{"compound": "In1 Li3(100)", "space_group": "I4/mmm", "system": "8.4-Å-thick slab", "method": "vdW-DF-cx", "work function φ [eV]": 3.53}
{"compound": "Fe1 I2", "space_group": "P-3m1", "system": "isolated sheet, 2 monolayers", "method": "rev-vdW-DF2", "remark": "not the ground state", "avg. NN distance r_NN [Å]": 2.803, "distance between the outermost atomic planes [Å]": 9.976, "average spacing between neighboring layers [Å]": 6.730}
{"compound": "La1 Na1 O1 Se1", "space_group": "R3m", "system": "As(Se) defect, 1/13 substitution", "method": "PBE", "substitution energy [eV]": 2.79}
{"compound": "S5 Se3 Sn4", "space_group": "Pm", "method": "SCAN", "calculated largest energy gap near the Fermi level [eV]": 0.813, "calculated energy gap between occupied and unoccupied states [eV]": 0.813, "lab value": "SnS1.25Se0.75 (alloy, P-3m1): optical gap 1.71 eV (300 K, piezoreflectance)"}
{"compound": "CuAu-I-type PtMn", "method": "r2SCAN", "remark": "not the ground state", "density of electronic states g(E) within roughly 0.2 eV on either side of the Fermi level [states/eV per atom]": 0.231, "Fermi-surface average of v_F [10⁵ m/s]": 9.915, "spin polarization near the Fermi level [%]": -3.22, "maximum atom-resolved spin moment [μ_B]": 4.095, "lab value": "ordered moment 4.3 μB (for Mn, neutron diffraction)"}
{"compound": "Mg1 Pb1 S1 Se1", "space_group": "R3m", "method": "PBE", "formation energy [eV per atom]": -0.89}
{"compound": "Ga1 Pt2 Sb1(100)", "space_group": "Pmn21", "system": "7.6-Å-thick slab", "method": "PBEsol", "surface formation energy [J/m²]": 1.18}
{"compound": "Al2 Nb1 Ru4 Ti1", "space_group": "R-3m", "system": "Zn(Al) defect, 1/8 substitution", "method": "PBEsol", "remark": "doubtful", "density of electronic states g(E) within roughly 0.4 eV on either side of the Fermi level [states/eV per atom]": 0.534}
{"compound": "Ge1 Se1 Sn1 Te1", "space_group": "Pm", "system": "isolated sheet, 3 monolayers", "method": "LDA", "remark": "doubtful", "electron affinity χ [eV]": 3.71}
{"compound": "Au1 Cu1 Sn2(10-10)", "space_group": "P-3m1", "system": "11.0-Å-thick slab", "method": "PBEsol", "work function φ [eV]": 4.41}
{"compound": "stishovite (SiO2)", "space_group": "P42/mnm", "system": "(110) surface, 9.0-Å-thick slab", "method": "HSE06@PBE", "electron affinity χ [eV]": 3.64, "lab value": "SiO2 (amorphous): electron affinity 0.9 eV (300 K, approximate)"}
{"compound": "Si4 Ta1 Ti3", "space_group": "Pmmm", "system": "Va(Ti)^{0} defect (site 1 of 3), 32 atoms per supercell", "method": "PBE", "density of electronic states g(E) within roughly 0.4 eV on either side of the Fermi level [states/eV per atom]": 0.593}